DFT results

[WC] Sr2ScRuO6 [Fm-3m, #225], same cell size and shape as Ba2ScRuO6: net magnetization = 0.26 μ_B/atom
[optB88-vdW] Hf2TiSe6 [R-3] (remark: doubtful: the gap is so narrow that the bands may be crossed or inverted): theoretical VBM–CBM gap = 0.13 eV
[HSE06 hybrid DFT] BiSbO4 [I41/a], on the lattice of BiVO4: mean distance to the closest neighbouring atom = 1.946 Å, average Sb-site bond length (4 nearest neighbors) = 1.869 Å
[r²SCAN+rVV10] L12-ordered CoPd3: net magnetization = 0.83 μ_B/atom [measured: CoPd3 (alloy, Fm-3m): saturation moment per atom = 0.85 μB (magnetic induction)]
[HSE06+D3(BJ)] SiSe2 [Pa-3]: ΔEf = -0.08 eV/atom [measured: SiSe2 (Ibam): formation enthalpy = -180 kJ/mol (298 K, thermochemical tables)]
[OFR2] NbRhNi [I4mm]: ΔEf = -0.33 eV/atom
[rVV10] Hf4S5Te3 [Pm], +1.6% uniaxial strain along [100], other dimensions held (remark: without LO-TO splitting): ω_max(Γ) = 298 cm-1
[N12] Sn2Ge9Si [P3m1, #156]: ΔEf = 0.06 eV/atom